DFT results

1. InGa$_2$PAs$_2$ (space group Imm2, #44), (100) slab, 6.1 Å slab: GGA-PBE (remark: doubtful: it includes the strain energy of another functional's geometry) surface energy γ 0.6 J/m²
2. layered hexagonal AlN, (10$\bar{1}$0) slab, 8.6 Å slab: r²SCAN electron affinity χ 2.5 eV; vs measured: AlN (P63mc): electron affinity 1.9 eV
3. HfZr$_2$TiO$_8$ (space group Cmmm, #65), (010) slab, 6.8 Å slab: GGA-PBE surface energy γ 0.5 J/m²
4. AlB$_2$N$_3$ (space group Imm2, #44), oxygen atom occupying a nitrogen lattice site (ON) (4-fold site), sublattice concentration 1/15: GGA-PBE energy of substitution 0.1 eV
5. anatase TiO2 (space group I41/amd): GGA-PBEsol (remark: doubtful) hole effective mass (harmonic mean over directions) 1.394 m_0; vs measured: hole mass 0.8 m_e (anatase, 298 K)
6. GaAl$_2$P$_3$ (space group Imm2, #44), (010) slab, 5.8 Å slab: WC (remark: doubtful: it includes the strain energy of another functional's geometry) surface energy γ 1.1 J/m²
7. CdBiO2Br (space group P21/m): AM05 calculated largest gap near E$_F$ 2.636 eV, calculated E$_{LUMO}$ − E$_{HOMO}$ 2.636 eV; vs measured: CdBiO2Br (alloy, I4/mmm): band gap 2.76 eV (nanostructure, diffuse reflectance)
8. ZrTi$_4$N$_5$ (space group C2/m, #12), neutral vacant titanium site (VTi) (site 2 of 2), supercell size: 30 atoms, reference: pure elements: PET-OMat-S (machine-learned potential) E$_{form}$ 3.1 eV
9. SrBiO$_2$Br (space group Cmcm, #63), (100) slab, 8.8 Å slab: HSE calculated lowest direct bandgap 2.353 eV
10. tetragonal PbTiO3 (space group P4mm), Cl substituting for O (next to 1 Ti), 8.33% Cl: PBEsol+U net magnetic moment of the simulation cell (spin only) 1 μ_B, maximum spin magnetic moment on a single atom 0.599 μ_B
11. HfZrO$_4$ (space group I4$_1$/a, #88), (110) slab, 5.4 Å slab: MACE-MPA-0 (machine-learned potential) surface energy γ 1.5 J/m²
12. In$_3$Al$_2$As$_2$Sb$_3$ (space group Imm2, #44), (100) slab, 6.7 Å slab: r²SCAN electron affinity χ 4.6 eV
13. LaB$_5$C (space group P4mm, #99), phosphorus atom occupying a carbon lattice site (PC), sublattice concentration 1/4: LAK (remark: doubtful: it includes the strain energy of another functional's geometry) energy of substitution 2.0 eV
14. WGeSi, (001)-cut slab, thickness ≈ 12 Å, indexed as {101} in the underlying tetragonal cell, Ti substituted for the outermost Ge: GGA-PBEsol work function φ 3.4 eV
15. SnSiO$_4$ (space group Cmmm, #65), (010) slab, 6.4 Å slab: LDA surface energy γ 1.3 J/m²
16. MgZn4O5 (space group I4/mmm), (110) surface, 8.5 Å film: GGA-PBEsol ionisation energy 5.0 eV
17. NaLaO$_2$ (space group I4$_1$/amd, #141), (110) slab, 5.1 Å slab: PBE+rVV10L electron affinity χ 2.0 eV
18. α-GeS, two-dimensional (2D) nanosheet, N = 3 layers: HSE06@PBE electron affinity χ 3.3 eV; vs measured: GeS (Pnma): electron affinity 4.11 eV (photoemission ionisation energy minus band gap)
19. Ga$_6$Te$_3$SeS$_2$, two-dimensional (2D) nanosheet: GGA-PBEsol (remark: doubtful: it includes the strain energy of another functional's geometry) formation enthalpy -0.4 eV per atom
20. BaSr3Al2Nb2O12 (space group I4mm): GGA-PBEsol volume per atom 12 Å³/atom
21. beta-GaS (space group P6$_3$/mmc, #194), two-dimensional (2D) nanosheet, N = 2 layers: LDA ionisation energy 6.2 eV; vs measured: GaS (P63/mmc): ionisation energy 6.5 eV
22. ZrO$_2$ (space group P4$_2$/nmc, #137), (100) slab, 3.6 Å slab: GGA-PBEsol (remark: doubtful: it includes the strain energy of another functional's geometry) surface energy γ 0.9 J/m²; vs measured: ZrO2 (tetragonal, P42/nmc): mean surface energy 0.9 J/m² (nanostructure, surface enthalpy, nanocrystalline samples, area from XRD crystallite size, oxide melt solution calorimetry)
23. Li3Ga2 (space group R-3m), (0001) surface, 13.8 Å film: PET-OMat-S (machine-learned potential) surface energy γ 1.7 J/m²
24. beta-Si$_3$N$_4$, (0001) slab, 7.3 Å slab: r²SCAN electron affinity χ 3.7 eV; vs measured: Si3N4 (amorphous): electron affinity 2 eV